{"formula": "Ru2IrNi", "sg": "Pmm2", "xc": "MACE-MPA-0 (machine-learned potential)", "formation energy [eV per atom]": 0.05}
{"formula": "Ag2HgZrTe4", "sg": "I-42m", "xc": "DFT-HSE06", "remark": "doubtful: it includes the strain energy of another functional's geometry", "formation energy [eV per atom]": -0.43}
{"formula": "Ni2CuIn", "sg": "P4/mmm", "xc": "OFR2", "formation energy [eV per atom]": -0.08}
{"formula": "niobium dioxyfluoride", "sg": "Cc", "xc": "rVV10", "formation energy [eV per atom]": -3.00}
{"formula": "Ti3TaAl2C2", "sg": "P3m1", "xc": "vdW-DF-cx", "formation energy [eV per atom]": -0.74}
{"formula": "L12 Pt3Ga", "experiment": "formation enthalpy -165 kJ/mol, or -0.428 eV/atom (powder, direct synthesis calorimetry at 1373 K)", "xc": "WC", "formation energy [eV per atom]": -0.44}
{"formula": "Hf4AuZnN2", "sg": "P-6m2", "xc": "r2SCAN+SOC", "remark": "doubtful: it includes the strain energy of another functional's geometry", "formation energy [eV per atom]": -1.12}
{"formula": "Hf2NbTiN4", "sg": "Pmm2", "xc": "DFT-PBEsol", "formation energy [eV per atom]": -1.71}
{"formula": "Ti6SnPb", "sg": "Amm2", "xc": "DFT (LDA)", "remark": "doubtful: it includes the strain energy of another functional's geometry", "formation energy [eV per atom]": -0.24}
{"formula": "Rb2HgGeSe4", "sg": "I-4", "xc": "PET-OMAD-S (machine-learned potential)", "formation energy [eV per atom]": -0.68}
{"formula": "Ba5SSe4", "sg": "Immm", "xc": "SCAN+rVV10", "remark": "doubtful: it includes the strain energy of another functional's geometry", "formation energy [eV per atom]": -2.38}
{"formula": "Ba3SiS4O", "sg": "R3m", "xc": "MACE-MPA-0 (machine-learned potential)", "formation energy [eV per atom]": -1.91}
{"formula": "ZnIn3PSe4", "sg": "P1", "xc": "DFT-HSE06", "formation energy [eV per atom]": -0.64}
{"formula": "MgTi3N", "sg": "Pm-3m", "xc": "DFT-HSE06", "remark": "doubtful: it includes the strain energy of another functional's geometry", "formation energy [eV per atom]": -0.73}
{"formula": "SiGeS2Se2", "sg": "P2_1", "xc": "HSE06+D3(BJ)", "formation energy [eV per atom]": -0.53}
{"formula": "Al5P4Sb", "sg": "Imm2", "xc": "SG4", "formation energy [eV per atom]": -0.38}
{"formula": "RhGe2", "sg": "I4/mcm", "xc": "MS-B86bl", "formation energy [eV per atom]": -0.39}
{"formula": "In4Sn4Bi3Sb", "sg": "P-43m", "xc": "r2SCAN+rVV10+SOC", "formation energy [eV per atom]": 0.16}
{"formula": "Mg6ZrTe8", "sg": "Fm-3m", "xc": "DFT-HSE06", "remark": "doubtful: it includes the strain energy of another functional's geometry", "formation energy [eV per atom]": -0.96}
{"formula": "InTi2AlSb4", "sg": "R3m", "xc": "r2SCAN+rVV10", "formation energy [eV per atom]": -0.10}
{"formula": "Zr2ZnC", "sg": "R-3m", "xc": "DFT (LDA)", "formation energy [eV per atom]": -0.63}
{"formula": "Al4SnSb", "sg": "P4/mmm", "xc": "vdW-DF2", "formation energy [eV per atom]": 0.15}
{"formula": "HgCd2Se3", "sg": "Cc", "xc": "BEEF-vdW", "formation energy [eV per atom]": -0.44}
{"formula": "Mg2Zn3STe4", "sg": "R3m", "xc": "DFT (LDA)", "formation energy [eV per atom]": -0.60}